Computed values

PbSnO3 (space group Pm-3m), on the lattice of PbTiO3 | PBEsol | B0 265 GPa
PbZn2I6 (space group #160) | MACE-MPA-0+D3(BJ) (machine-learned potential) | B0 18 GPa
ordered Hf0.5Zr0.5Ni3 (space group #187) | PET-OMat-S (machine-learned potential) | B0 178 GPa
TaMoIrAg (space group #25) | PET-OMat-S (machine-learned potential) | B0 218 GPa
Ga2AlAs3 (space group #156) | PBEsol+D3 | B0 73 GPa
GeSi2 (space group I-4m2) | r²SCAN | B0 88 GPa
SnSSe (space group #156), on the lattice of ZrSSe | PBE+D3(BJ) | B0 44 GPa
ZnSiN2 (space group #160) | PBE+D3(BJ) | B0 180 GPa
InBP2 (space group #115) | PET-OMat-S (machine-learned potential) | B0 92 GPa
MoIrSi (space group #216) | PET-OMat-S (machine-learned potential) | B0 224 GPa
TaV3O8 (space group #65) | PET-OMat-S (machine-learned potential) | B0 221 GPa
GeSSe (space group P3m1) | r2SCAN+D3(BJ) | B0 40 GPa
SrLi4CTe (space group #160) | PET-MAD-S 1.6 (machine-learned potential) | B0 33 GPa
CoPd3 (space group Pm-3m), on the lattice of Pd3Ir | PBE | B0 138 GPa
SnPb7 (space group #25) | MACE-MPA-0 (machine-learned potential) | B0 25 GPa
ZrGe2WO8 (space group #35) | MACE-MPA-0 (machine-learned potential) | B0 180 GPa
Ti3SiC4 (space group #215) | PET-OMat-S (machine-learned potential) | B0 163 GPa
Fe4Ni3 (space group #71) | SevenNet-l3i5 (machine-learned potential) | B0 153 GPa
HfSn3S6Se2 (space group #8) | MACE-MPA-0 (machine-learned potential) | B0 33 GPa
beta-HgS (space group #216) | PBEsol+D3(BJ) | B0 66 GPa [lab value: HgS (phase not stated): bulk modulus 68.6 GPa]
ordered PbTe0.5S0.5 (space group #123) | PET-OMat-S (machine-learned potential) | B0 47 GPa
YScO3 (space group #148) | MACE-MPA-0 (machine-learned potential) | B0 150 GPa
Fe2CoPd (space group P-6m2) | EAM (force field) | B0 155 GPa
Ca2SnTeO6 (space group #12) | SevenNet-l3i5 (machine-learned potential) | B0 134 GPa
MnFePd3Co3 (space group Amm2) | PET-OMat-S (machine-learned potential) | B0 139 GPa
ordered W0.5Mo0.5Si2 (space group #141) | MACE-MPA-0 (machine-learned potential) | B0 277 GPa
alpha-PbO2-type SnO2 (space group Pbcn) | optB88-vdW | B0 153 GPa [lab value: bulk modulus 208 GPa (powder, X-ray diffraction in a diamond anvil cell)]
Mn4Ir3RhSi4 (space group #6) | PET-OMat-S (machine-learned potential) | B0 152 GPa
ordered Ge0.5Si0.5 (space group #225) | PBEsol | B0 92 GPa
ordered Mg0.5Zn0.5Se (space group #156) | PBEsol | B0 55 GPa
LiAgCl2 (space group #166) | PET-MAD-S 1.6 (machine-learned potential) | B0 39 GPa
TiBi2AlO6 (space group #146) | MACE-MPA-0 (machine-learned potential) | B0 114 GPa